How well do first-principles methods describe AuCu3-type UIr3?

Debye temperature
- calculated, HSE06 hybrid DFT: 355.3 K
- calculated, GGA-PBEsol: 335.9 K
- calculated, PET-OMat-S (machine-learned potential): 333.3 K
- calculated, r2SCAN meta-GGA: 333.6 K
- calculated, DFT-LDA: 338.9 K
- measured: 293 K (AuCu3 type, polycrystal, calorimetric, low-temperature specific heat)

Volume
- calculated, HSE06 hybrid DFT: 15.99 Å³/atom
- calculated, HISS: 15.84 Å³/atom
- calculated, DFT-LDA: 15.77 Å³/atom
- calculated, PET-OMat-S (machine-learned potential): 16.57 Å³/atom
- calculated, PET-MAD-S 1.6 (machine-learned potential): 16.38 Å³/atom
- calculated, GGA-PBE: 16.57 Å³/atom
- calculated, TM: 16.03 Å³/atom
- calculated, LDA+SOC: 15.81 Å³/atom
- calculated, r2SCAN meta-GGA: 16.35 Å³/atom
- calculated, rSCAN: 16.36 Å³/atom
- calculated, GGA-PBEsol: 16.01 Å³/atom
- measured: 16.28 Å³/atom (diffraction)
- measured: 16.45 Å³/atom (diffraction)

Lattice constant a
- calculated, r2SCAN meta-GGA: 4.024 Å
- measured: 4.037 Å (X-ray powder diffraction)
- measured: 4.023 Å